r2SCAN+rVV10 predicts that orthorhombic ZnPtBa (No. 62) has a D_calc of 9.38 g/cm³, a formation energy with respect to competing phases of 38 meV atom⁻¹, a cohesive energy (E_coh) of 4.01 eV/atom and a D(EF) of 0.29 per eV per atom.
r2SCAN meta-GGA predicts that orthorhombic TiAcRbO4 (No. 19) has a D_calc of 6.00 g/cm³, a formation energy with respect to competing phases of -15 meV atom⁻¹ and a cohesive energy (E_coh) of 6.13 eV/atom.
r2SCAN meta-GGA predicts that rhombohedral RhBO3 (No. 167) has a magnetic moment per atom of 0.0 μB/atom.
r2SCAN meta-GGA predicts that the B-related defect in silicon (1 B plus 1 Si added, geometry 382817) has an energy relative to the starting structure of -0.65 eV.
r2SCAN meta-GGA predicts that cubic AlIr2Li (No. 225) has a magnetic moment per atom of 0.0 μB/atom.
r2SCAN meta-GGA predicts that tetragonal PdNd2BaO5 (No. 127) has a heat of formation of -2.9 eV/atom.
VASP (mBJ) gives 14 µm of 3C-BP, doped to 2e15 cm⁻³ (remark: an upper limit) a log₁₀ of the tunnelling current density Jt at the breakdown voltage of -20 A/cm².
r2SCAN meta-GGA predicts that tetragonal WRb3O4F (No. 140) has an energy gain on self-trapping of an excess electron of 1.42 eV, an electron polaron level below the CBM of 3.17 eV and a W-centered electron polaron level depth of 3.17 eV.
HSE06 defect and phase energies in mass action predicts that Cd-doped GaSe (10^19 cm⁻³) grown at 900 °C with an anion share of 1 has a dopant chemical potential relative to saturation of 0.589 eV.
r2SCAN meta-GGA predicts that Lu2NiIn (Cmcm) has a D_calc of 9.90 g/cm³, a formation energy with respect to competing phases of 51 meV atom⁻¹, a cohesive energy (E_coh) of 4.39 eV/atom and a D(EF) of 0.58 per eV per atom.
r2SCAN meta-GGA predicts that cubic Rh2CdS4 (No. 227) has a computed band gap of 1.1 eV.
r2SCAN meta-GGA predicts that the (001) surface plane of orthorhombic Ir2PaLa (No. 59) has a work function of 2.3 eV.
Experiment gives ZrNCl (R-3m) a volume of 17.29 Å³/atom (diffraction). r2SCAN+rVV10 predicts that rhombohedral zirconium chloronitride (No. 166) has a mean atomic volume of 17 Å^3/atom.
r2SCAN meta-GGA predicts that the (001) surface plane of tetragonal BeIr2KB (No. 107) has a surface energy per unit area of 0.5 J m-2.
HSE06 hybrid DFT gives tetragonal AlInBaTe4 (No. 125) a computed band gap of 1.8 eV.
r2SCAN meta-GGA gives orthorhombic Ir2MoSc3Si3 (No. 38) a mean atomic volume of 16 Å^3/atom.
HSE06 hybrid DFT gives monoclinic Sr2O2Cl2 (No. 12) a computed smallest direct gap of 5.37 eV.
DFT (PBEsol) predicts that tetragonal Al2AuTi (No. 123) has a D_calc of 7.98 g/cm³ and a D(EF) of 0.48 per eV per atom.
r2SCAN meta-GGA gives LaCu3Zn2 (P6/mmm) a magnetic moment per atom of 0.0 μB/atom.
r2SCAN meta-GGA gives cubic Be2PtIr (No. 225) a magnetic moment per atom of 0.0 μB/atom.
HSE06 hybrid DFT gives scheelite-type NaTcO4 (I41/a) a computed smallest direct gap of 4.21 eV.
r2SCAN+rVV10 gives orthorhombic ScPSe (No. 62) a mean atomic volume of 18 Å^3/atom.
r2SCAN meta-GGA predicts that tetragonal Mg2LaSi2 (No. 123) has a mean atomic volume of 22 Å^3/atom.
r2SCAN-D4 predicts that CClI(CH3)(CN) has an E_lattice of 61.6 kJ/mol and a molar volume Vm of 90.3 cm³/mol.
r2SCAN meta-GGA gives monoclinic AlCs3O3 (No. 12) a D_calc of 4.93 g/cm³, a formation energy with respect to competing phases of 8 meV atom⁻¹ and a cohesive energy (E_coh) of 4.11 eV/atom.
In experiments on La2S3 (phase not stated), the band gap is 2.77 eV. r2SCAN+rVV10 predicts that α-lanthanum(III) sulfide has a computed band gap of 1.3 eV.
In experiments on La2Zr2O7 (Fd-3m), the linear thermal expansion coefficient is 9.1 10⁻⁶/K (pyrochlore, 303 to 1273 K). PBEsol, fully quasi-harmonic gives lanthanum zirconium oxide pyrochlore an average linear CTE at 300 K from full quasi-harmonic PBEsol calculations of 11.1 ×10⁻⁶ K⁻¹.
r2SCAN+rVV10 gives cubic TiCoTe (No. 216) a max. atomic moment of 0.42 μB, a μ_0M_s of 0.13 T, a modulus of the electron spin polarization P(EF) of 41 % and an energetic preference for ferromagnetism over the lowest-lying alternative ordering of 3.4 meV per magnetic atom.
r2SCAN meta-GGA predicts that VAlB (Cmcm) (remark: the magnetic order is undecided) has a max. atomic moment of 0.20 μB, a μ_0M_s of 0.08 T, a modulus of the electron spin polarization P(EF) of 30 % and an energetic preference for ferromagnetism over the lowest-lying alternative ordering of 0.0 meV per magnetic atom.
band alignment in G0W0 (on r2SCAN's bands) gives the (01-15) surface of NbReO6 (R3) a G₀W₀ ionisation potential (IP) of 9.03 eV and a G0W0 electron affinity of the most stable surface of 5.74 eV.
Our DFT code (r2SCAN) gives Na-doped SnS (10^19.63 cm⁻³) grown at 700 °C with an anion share of 1 a log10 hole carrier concentration (cm-3) of 20.42, a log10 of the compensating charge density in cm⁻³ of 15.35, a log₁₀ solid solubility (cm⁻³) of 20.73 and a dopant chemical potential relative to saturation of -0.343 eV.
r2SCAN meta-GGA gives ThZr2W3Re3 (P-3m1) a magnetic moment per atom of 0.0 μB/atom.